{"formula": "Al3MnRu2(0001) surface", "sg": "P-3m1, trigonal", "xc": "DFT (r2SCAN)", "vacuum work function [eV]": 4.15}
{"formula": "Mn2O5Sr2", "sg": "Pbam, orthorhombic", "xc": "r2SCAN+U", "mean atomic volume [Å³ per atom]": 12.6, "experiment": "volume = 12.58 Å³/atom (diffraction)"}